BF₄Rb (space group I4̄); r2SCAN meta-GGA; volume per atom 15 A^3/atom [measured: BF4Rb (Pnma): volume = 15.61 Å³/atom (diffraction)]
LuScIr2 (space group Fm-3m); DFT (PBE); volume per atom 18 A^3/atom
CsPt₂S₃ (space group R3̄m); DFT (PBE); volume per atom 27 A^3/atom
Ba₂GdKS₄ (space group I4̄2m); r2SCAN meta-GGA; volume per atom 29 A^3/atom
Cl₆ScW (space group Fm3̄m); r2SCAN+rVV10; volume per atom 29 A^3/atom
BC₂N (space group R3m); DFT (PBE); volume per atom 6 A^3/atom
GdN₂Ta (space group P6₃/mmc); DFT (PBE); volume per atom 12 A^3/atom
Br₂PdS₆ (space group P1̄); rev-vdW-DF2; volume per atom 24 A^3/atom
Ba₂CoSe₆Ta (space group C2/m); r2SCAN+rVV10; volume per atom 25 A^3/atom
Li2Al2SeSCl4 (space group C2); r2SCAN+rVV10; volume per atom 23 A^3/atom
Al₂B₄Ti₅ (space group Immm); r2SCAN meta-GGA; volume per atom 12 A^3/atom
Cr₅MnO₁₆ (space group P2₁/c); r2SCAN+U; volume per atom 14 A^3/atom
CrKO₂ (space group R3m); r2SCAN meta-GGA; volume per atom 12 A^3/atom [measured: CrKO2 (R-3m): volume = 11.97 Å³/atom (diffraction)]
MgSiTe₃ (space group C2/m); r2SCAN+rVV10; volume per atom 35 A^3/atom
In₃S₅ (space group P1̄); r2SCAN meta-GGA; volume per atom 23 A^3/atom
Ni2AsSe (space group P-6m2); r2SCAN meta-GGA; volume per atom 15 A^3/atom
LiSrScF6 (space group P21/c); r2SCAN meta-GGA; volume per atom 14 A^3/atom
B₄CLiN₃ (space group Cmcm); r2SCAN meta-GGA; volume per atom 10 A^3/atom
LiPtSr₂ (space group Fm3̄m); DFT (PBE); volume per atom 27 A^3/atom
Mn₂O₄Zn (space group I4₁/amd); DFT (PBE); volume per atom 11 A^3/atom [measured: volume = 10.80 Å³/atom (diffraction)]
VBrF (space group I41md); r2SCAN+U; volume per atom 21 A^3/atom
CoFe₄Mn₃ (space group P4/nmm); r2SCAN meta-GGA; volume per atom 13 A^3/atom
CsNaS3 (space group Cmc21); r2SCAN+rVV10; volume per atom 30 A^3/atom
buetschliite-type K₂MnO₆Se₂; r2SCAN meta-GGA; volume per atom 15 A^3/atom [measured: volume = 15.45 Å³/atom (diffraction)]
Al₃La₂Th (space group Cmcm); r2SCAN meta-GGA; volume per atom 29 A^3/atom
Bi₂Ca₂Cl₅Te (space group R3̄m); r2SCAN+rVV10; volume per atom 30 A^3/atom
OV (space group C2/m); r2SCAN+U; volume per atom 10 A^3/atom [measured: OV (Fm-3m): volume = 8.74 Å³/atom (diffraction)]
Sb₂Se₂Te (space group P2₁/m); r2SCAN+rVV10; volume per atom 30 A^3/atom [measured: Sb2Se2Te (R3m): volume = 28.79 Å³/atom (diffraction)]
Heusler AlCu₂Ti; r2SCAN meta-GGA; volume per atom 13 A^3/atom [measured: volume = 13.66 Å³/atom (diffraction)]
Eu₂GaO₄ (space group I4/mmm); r2SCAN+rVV10; volume per atom 13 A^3/atom
AlMg₂Ni₃O₈ (space group R3m); r2SCAN meta-GGA; volume per atom 10 A^3/atom
MnFe2Cl7 (space group P-1); r2SCAN+rVV10; volume per atom 21 A^3/atom